| Formula | Space group | Case | Functional | Remark | Result | measured |
|---|---|---|---|---|---|---|
| MgB2Si2 | #58 | nitrogen incorporated on the silicon sublattice, x_N = 12.5% | revPBE | - | D(E) averaged from about 0.4 eV below to about 0.4 eV above E_F 0.296 states/eV per atom | - |
| (100)-oriented TiSe surface | #62 | 6.4 Å thick layer | LDA | doubtful: it includes the strain energy of another functional's geometry | surface energy γ 1.6 J/m2 | - |
| (11-20)-oriented θ-TaN surface | #187 | 10.2 Å thick layer | PW91 | doubtful: it includes the strain energy of another functional's geometry | surface energy γ 3.1 J/m2 | - |
| Pd2AuSn2 | P3m1 | (11-20) surface, 6.7 Å film | PBEsol | - | work function 4.5 eV | - |
| In2Ga2SSe3 | #156 | germanium incorporated on the gallium sublattice (next to 1 Ga and 3 Se), 1 in every 8 substituted | PBE+D3(BJ) | doubtful: the moment doesn't fit the electron count, so bands are partly filled on this k-mesh | total magnetic moment per cell 0.557 μ_B; largest on-site spin moment 0.088 μ_B | - |
| InAlAsSb | #25 | neutral indium vacancy, 32-site supercell, all Δμ = 0 relative to the elemental phases | PET-OMat-S (machine-learned potential) | - | E_f 2.3 eV | - |
| LaSO | Cmce | - | PBE | - | lattice parameter a 13.34 Å; cell length b 5.958 Å; length of lattice vector c 5.953 Å; ρ 5.249 g/cc; nearest-neighbor distance averaged over all atoms 2.304 Å; separation of the closest pair of atoms 2.119 Å | a = 13.215, b = 5.943, c = 5.938 Å (diffraction, on the paper's own axes) |
| Cs2IBr | #139 | selenium incorporated on the bromine sublattice, (001)-oriented, in-plane biaxial strain of -0.8%, 1 of 8 sites doped | PBEsol | - | energy of substitution 3.0 eV | - |
| ThRhGa | #157 | neutral gallium on the rhodium site (next to 3 Ga and 6 Th), 27-atom host supercell | r2SCAN | - | D(E) averaged from about 0.4 eV below to about 0.4 eV above E_F 0.589 states/eV per atom | - |
| Al3N2P | #156 | neutral aluminum vacancy (site 6 of 6), 36-atom host supercell | PBE | - | D(E) averaged from about 0.4 eV below to about 0.4 eV above E_F 0.094 states/eV per atom | - |
| SnGe3Te4 | #160 | - | vdW-DF | doubtful: it includes the strain energy of another functional's geometry | ΔE_f 0.0 eV atom⁻¹ | - |
| orthorhombic WP2 | - | neutral phosphorus vacancy (4-fold site), in the tungsten-rich limit, using a cell of 36 atoms | PBE | doubtful: it includes the strain energy of another functional's geometry | E_f 2.4 eV | - |
| Al3GaAs4 | #221 | - | PBE | - | bulk modulus 80 GPa | - |
| 2H-SnS2 | #164 | freestanding sheet, 1 monolayer | LDA (VWN) | - | theoretical electronic band gap 1.4 eV | SnS2 (P-3m1): band gap 2.27 eV (monolayer) |
| (100)-oriented In3Cu5O4 surface | #3 | 9.0 Å thick layer | PBE | - | nearest-neighbor distance averaged over all atoms 1.974 Å; height difference between the highest and lowest nuclei in the film 7.997 Å; separation of the closest pair of atoms 1.832 Å | - |
| (11-20)-oriented η-Hf3N2 surface | #166 | 8.0 Å thick layer | r2SCAN | - | work function 3.2 eV | - |